cassiterite (stannic oxide) by PBEsol+U => volume 12 Å³ per atom; vs expt.: volume 11.92 Å³/atom (diffraction)
CaPb2Zr3O9 (Amm2), +1% uniaxial strain along [010] by PBEsol => volume 14 Å³ per atom
TaTiC2 (P4/mmm) by LDA => volume 10 Å³ per atom
FeNiAgPb (P4mm) by PET-OMat-S (machine-learned potential) => volume 17 Å³ per atom
Ruddlesden–Popper Nb2SrLi2O7 (I4/mmm), under uniaxial strain of +1% in the [001] direction by SevenNet-l3i5 (machine-learned potential) => volume 12 Å³ per atom; vs expt.: unstrained Nb2SrLi2O7 (I4/mmm): volume 11.76 Å³/atom (diffraction)
Si2GeO6 (C222) by SevenNet-0 (machine-learned potential) => volume 15 Å³ per atom
Cd2SSe (P3m1) by MACE-MPA-0 (machine-learned potential) => volume 28 Å³ per atom
HfSnS3 (Pnma), under uniaxial strain of -2% in the [010] direction by SevenNet-l3i5 (machine-learned potential) => volume 25 Å³ per atom; vs expt.: unstrained HfSnS3 (Pnma): volume 23.42 Å³/atom (diffraction)
Nb2Ta2TiHfC6 (P3m1), under uniaxial strain of -1.2% in the [0001] direction by PET-OMat-S (machine-learned potential) => volume 11 Å³ per atom
cubic BaTiO3 (Pm-3m), -3% uniaxial strain along [111] by r²SCAN => volume 13 Å³ per atom; vs expt.: unstrained BaTiO3 (Pm-3m): volume 13.14 Å³/atom (298 K, diffraction)
Nb2TaAsO10 (Pm) by RPBE => volume 16 Å³ per atom
TaBiCs4Br12 (P-3m1) by PBEsol => volume 37 Å³ per atom
ScBN2 (P3m1) by rev-vdW-DF2 => volume 10 Å³ per atom
WCdZn2O6 (Imm2) by PBEsol => volume 15 Å³ per atom
LuLaMgO4 (I4mm) by PBEsol => volume 12 Å³ per atom
TlCu2LaBa2O7 (Pmm2), under uniaxial strain of -0.5% in the [001] direction by PBEsol => volume 15 Å³ per atom
cadmium metastannate (CdSnO3) (C2/m) by PBE => volume 15 Å³ per atom
Mn2As (P4/nmm) by MACE-MPA-0 (machine-learned potential) => volume 14 Å³ per atom
CoAg2GeO4 (P-3m1) by PBE+D3(BJ) => volume 13 Å³ per atom
PbHgSeTe (P63mc) by PBE+D3(BJ) => volume 35 Å³ per atom
hafnium indium carbide MAX phase (P6_3/mmc), under uniaxial strain of -1.2% in the [1-100] direction by SevenNet-0 (machine-learned potential) => volume 18 Å³ per atom
Ca6SrGe (P4/mmm) by PBEsol => volume 35 Å³ per atom
zinc-blende indium(III) phosphide, under biaxial strain of -1.5% in the (001) plane by GFN1-xTB (tight binding) => volume 26 Å³ per atom; vs expt.: unstrained InP (F-43m): volume 25.27 Å³/atom (diffraction)
scandium aluminate (ScAlO3) (R-3) by SevenNet-0 (machine-learned potential) => volume 10 Å³ per atom; vs expt.: ScAlO3 (Pnma): volume 9.30 Å³/atom (diffraction)